Rb3Ta2AsS11 (#9) by r²SCAN+D3 => volume per atom 25.9 Å³/atom; vs experiment: volume = 25.67 Å³/atom (100 K, diffraction)
orthorhombic zinc monoantimonide (#61) by HSE06, corrected for spin-orbit coupling => formation energy -0.10 eV atom⁻¹; vs experiment: formation enthalpy = -4.552 kcal/mol, or -0.0987 eV/atom (298 K)
trinickel tellurate (#146), based on the r²SCAN + U crystal structure by G0W0 from r²SCAN+U => theoretical minimum direct band gap 3.54 eV; vs experiment: optical gap = 2.6 eV (roughly, the onset of strong interband transitions, at 4.2 and 300 K, from optical transmittance, on a single crystal)
diamond cubic elemental silicon by SCAN => volume per atom 20.0 Å³/atom; vs experiment: volume = 20.02 Å³/atom (diffraction)